Zr2TaSe5Te (space group P1) | r²SCAN+D3(BJ) | lattice constant a 3.699 Å | lattice constant b 6.371 Å | lattice constant c 9.816 Å
ScAlO3 perovskite (space group Pnma), Lu incorporated on the Sc sublattice, 25% Lu | HSE06 | lattice constant a 5.246 Å | lattice constant b 7.235 Å | lattice constant c 4.968 Å | mean distance from the doped site to its 8 nearest neighbours 2.332 Å | change in volume per atom 1.942 %
KNaNb2O6 (space group Pm), Sr substituting for K, 1 in 4 | r2SCAN | lattice constant a 3.979 Å | lattice constant b 3.970 Å | lattice constant c 7.935 Å | mean distance from the doped site to its 12 nearest neighbours 2.770 Å | change in volume per atom -1.552 %
BaTiO3 (space group Amm2) | PBEsol | lattice constant a 3.950 Å | lattice constant b 5.657 Å | lattice constant c 5.677 Å [lab value: a = 3.99, b = 5.669, c = 5.682 Å (diffraction, on the paper's own axes)]
Li4Ti5O12 (space group C2/c), Nb substituting for Ti (site 1 of 3), 1 in 10 | r2SCAN | lattice constant a 8.365 Å | lattice constant b 8.371 Å | lattice constant c 13.23 Å | mean distance from the doped site to its 6 nearest neighbours 2.007 Å | change in volume per atom 1.126 %
monoclinic AlNbO4 (space group C2/m) | r2SCAN | lattice constant a 12.13 Å | lattice constant b 3.764 Å | lattice constant c 6.481 Å | density 4.334 g/cm³ | mean distance to the nearest neighbour 1.858 Å | β of the conventional cell 107.8 ° [lab value: a = 12.156, b = 3.735, c = 6.489 Å (X-ray powder diffraction, on the paper's own axes)]
GdPdSb, (10-10) film, about 8 Å thick | PBEsol | lattice constant a 4.559 Å | lattice constant b 7.357 Å | mean distance to the nearest neighbour 2.755 Å | height between the outermost atoms 6.646 Å
trigonal SiC (space group P3m1), N incorporated on the C sublattice (site 5 of 5), 1 in 20 | r2SCAN | lattice constant a 3.075 Å | lattice constant c 12.56 Å | mean distance from the doped site to its 4 nearest neighbours 1.919 Å | change in volume per atom -0.488 %
rhombohedral Cs2InBiI6 (space group R-3), Sb incorporated on the Bi sublattice, 1 in 4 | r2SCAN | lattice constant a 9.038 Å | lattice constant c 21.01 Å | mean distance from the doped site to its 6 nearest neighbours 3.038 Å | change in volume per atom -0.623 %
monoclinic Hf2PtPdGe2 (space group Cm) | HSE06 | lattice constant a 7.470 Å | lattice constant b 4.314 Å | lattice constant c 7.468 Å | density 11.76 g/cm³ | mean distance to the nearest neighbour 2.633 Å | mean distance from Pd to its 8 nearest neighbours 2.636 Å
hexagonal Hg3AsS4Cl (space group P63mc), O incorporated on the Cl sublattice, 1 in 4 | HSE06 | lattice constant a 7.490 Å | lattice constant c 9.995 Å | mean distance from the doped site to its 3 nearest neighbours 2.169 Å | change in volume per atom 1.893 %
orthorhombic ordered CdS0.25Se0.25Te0.5 (space group Amm2) | PBEsol | lattice constant a 4.411 Å | lattice constant b 8.824 Å | lattice constant c 12.41 Å | density 5.611 g/cm³ | mean distance to the nearest neighbour 2.639 Å | mean distance from Cd to its 4 nearest neighbours 2.700 Å